DFT results

| Compound | Space group | measured | Theory | Bulk modulus B [GPa] |
|---|---|---|---|---|
| triclinic Tl3GeTe3 | P-1 | - | r2SCAN meta-GGA | 15 |
| orthorhombic MgNi5As2 | Immm | - | GGA-PBEsol | 150 |
| scheelite strontium tungstate | I4_1/a | bulk modulus 63 GPa (scheelite, powder, ADXRD in diamond-anvil cell) | r²SCAN+U | 74 |
| XA-type Fe2CoSi | - | - | GGA-PBEsol | 248 |
| trigonal Sb2Se | P-3m1 | - | r²SCAN+D4 | 34 |
| hexagonal ditantalum nitride | P-31m | Ta2N (phase not stated): bulk modulus 360 GPa | r2SCAN meta-GGA | 302 |
| orthorhombic PdGa6 | Cmcm | - | r2SCAN meta-GGA | 76 |
| ScZr4N4 | I4/m | - | r2SCAN meta-GGA | 204 |
| orthorhombic Cd7P10 | Fdd2 | - | r2SCAN meta-GGA | 62 |
| rhombohedral Lu6WO12 | R-3 | - | r2SCAN meta-GGA | 165 |
| rhombohedral Li4TaNb3O12 | R3 | - | r²SCAN+rVV10 | 126 |
| rhombohedral Sn7WO16 | R-3 | - | r2SCAN meta-GGA | 212 |
| tetragonal FePd2Au | P4/mmm | - | r2SCAN meta-GGA | 176 |
| C15 HfNi2 | - | - | GGA-PBEsol | 198 |
| orthorhombic Ti2Ni3Cu3 | Pmm2 | - | r2SCAN meta-GGA | 182 |
| cubic trivanadium silicide | - | bulk modulus 177 GPa | r²SCAN+rVV10 | 210 |